First-principles data

chalcopyrite CuInS$_{2}$ (I$\bar{4}$2d) / r²SCAN+rVV10 / heat of formation -0.63 eV per atom; vs expt.: formation enthalpy -221.7 kJ/mol
chalcopyrite BeSiAs2 (I-42d) / r²SCAN+rVV10 / minimum anti-site pair energy 0.99 eV
Ba$_{7}$La$_{16}$Cu$_{4}$Pt$_{4}$VO$_{40}$ (C2) / r²SCAN+U (remark: the magnetic order is undecided) / net magnetic moment μ 0.01 Bohr magnetons per atom
monoclinic WO$_{3}$ (P2$_{1}$/c) / r2SCAN / density 7.18 g/cm^3 / E$_{hull}$ (compound itself excluded from the hull) -48 meV atom⁻¹ / cohesive energy of the solid 6.44 eV per atom; vs expt.: density 7.27 g/cm³ (X-ray density), cohesive energy 2439.8 kJ/mol, or 6.3217 eV per atom (atomisation enthalpy at 298 K)